Computed values

According to AM05, YAuGa intermetallic (C2/m) has an average DOS within approximately ±0.2 eV of the Fermi level of 0.399 states/eV per atom. At the SG4 level, CaLaGeSn (Amm2) shows an average DOS within approximately ±0.2 eV of the Fermi level of 0.650 states/eV per atom and a Fermi velocity averaged over the Fermi surface of 3.163 10⁵ m/s. At the hybrid DFT (HSE06) level, KLiAuAs (potassium lithium gold arsenide) (R3m) shows an average DOS within approximately ±0.2 eV of the Fermi level of 0.026 states/eV per atom. At the WC level, TaMo2 intermetallic (Fd-3m) shows an average DOS within approximately ±0.2 eV of the Fermi level of 1.071 states/eV per atom. At the r2SCAN+D3(BJ) level, CuAgIrBr6 (copper silver iridium bromide) (R3) (under biaxial strain of +2.4% in the (0001) plane, other dimensions fixed) shows an average DOS within approximately ±0.2 eV of the Fermi level of 0.713 states/eV per atom, a spin polarisation in the vicinity of the Fermi level of -74.96 %, a largest local spin magnetic moment μ_spin of 0.379 Bohr magnetons, an E_strained − E_unstrained of 8.072 meV per atom and a mean in-plane stress σ∥ (positive = tensile) of 2.025 GPa. At the r2SCAN-L level, Ga3Ge2 (R-3m) shows an average DOS within approximately ±0.2 eV of the Fermi level of 0.386 states/eV per atom. According to OFR2, AlTi2C MAX phase has an average DOS within approximately ±0.2 eV of the Fermi level of 0.346 states/eV per atom. At the DFT (LDA) level, hexagonal close-packed Ni (-1.5% strain applied along the [0001] axis) shows an average DOS within approximately ±0.2 eV of the Fermi level of 2.024 states/eV per atom, a Fermi velocity averaged over the Fermi surface of 2.066 10⁵ m/s, a spin polarisation in the vicinity of the Fermi level of -82.25 % and a largest local spin magnetic moment μ_spin of 0.620 Bohr magnetons. Measurements on unstrained Ni (Fm-3m) find an ordered moment of 0.62 μB (for Ni, neutron scattering). According to DFT (LDA), W2PtTe3Se3 (R3) has an average DOS within approximately ±0.2 eV of the Fermi level of 0.740 states/eV per atom. According to DFT (LDA), Ti4Mn3Pd intermetallic (P4/mmm) (+1.6% strain applied along the [110] axis) has an average DOS within approximately ±0.2 eV of the Fermi level of 0.751 states/eV per atom, a spin polarisation in the vicinity of the Fermi level of -21.42 % and a largest local spin magnetic moment μ_spin of 0.339 Bohr magnetons. At the DFT (r2SCAN) level, RhBaSO6 (P312) (remark: doubtful: the average over energy may be far from the value at the Fermi level itself, and can even change the other way) shows an average DOS within approximately ±0.2 eV of the Fermi level of 0.391 states/eV per atom. According to LAK, Ti2Zr2O (titanium zirconium oxide) (P4/mmm) has an average DOS within approximately ±0.2 eV of the Fermi level of 0.931 states/eV per atom. According to TM, Ti2Ir2Zn intermetallic (P4/mbm) has an average DOS within approximately ±0.2 eV of the Fermi level of 0.746 states/eV per atom. At the hybrid DFT (HSE06) level, Y6In2O (yttrium indium oxide) (Fm-3m) shows an average DOS within approximately ±0.2 eV of the Fermi level of 0.720 states/eV per atom. At the hybrid DFT (HSE06) level, Sc4SnC2Se (P-6m2) shows an average DOS within approximately ±0.2 eV of the Fermi level of 0.151 states/eV per atom. At the hybrid DFT (HSE06) level, BaIr2Ga5 intermetallic (Immm) (in the BaNi2Ga5 lattice) shows an average DOS within approximately ±0.2 eV of the Fermi level of 0.349 states/eV per atom. At the hybrid DFT (HSE06) level, Ba2TaO4 (barium tantalum oxide) (I4/mmm) shows an average DOS within approximately ±0.2 eV of the Fermi level of 0.255 states/eV per atom. At the TM level, Sn3Te4 (R-3m) (+1.5% biaxial strain in the (0001) plane, other dimensions held) shows an average DOS within approximately ±0.2 eV of the Fermi level of 0.213 states/eV per atom. According to MS-PBEl, LaAu3Al2 intermetallic (P6/mmm) has an average DOS within approximately ±0.2 eV of the Fermi level of 0.479 states/eV per atom. At the DFT (PBEsol) level, CoNb intermetallic (Pm-3m) shows an average DOS within approximately ±0.2 eV of the Fermi level of 0.989 states/eV per atom, a Fermi velocity averaged over the Fermi surface of 3.121 10⁵ m/s, a spin polarisation in the vicinity of the Fermi level of 7.09 % and a largest local spin magnetic moment μ_spin of 1.370 Bohr magnetons. According to MS1, Ta2C (tantalum carbide) (I4/mcm) (in the Mn2C lattice) has an average DOS within approximately ±0.2 eV of the Fermi level of 0.233 states/eV per atom. According to vdW-DF-cx, Ti3VTe6 (titanium vanadium telluride) (R-3) has an average DOS within approximately ±0.2 eV of the Fermi level of 0.770 states/eV per atom, a spin polarisation in the vicinity of the Fermi level of 16.35 % and a largest local spin magnetic moment μ_spin of 2.106 Bohr magnetons. According to DFT (r2SCAN), Mg3La3Pt2Pd (P-62m) has an average DOS within approximately ±0.2 eV of the Fermi level of 0.721 states/eV per atom. According to DFT (PBEsol), MgAu2Zn6 intermetallic (C2/m) has an average DOS within approximately ±0.2 eV of the Fermi level of 0.271 states/eV per atom.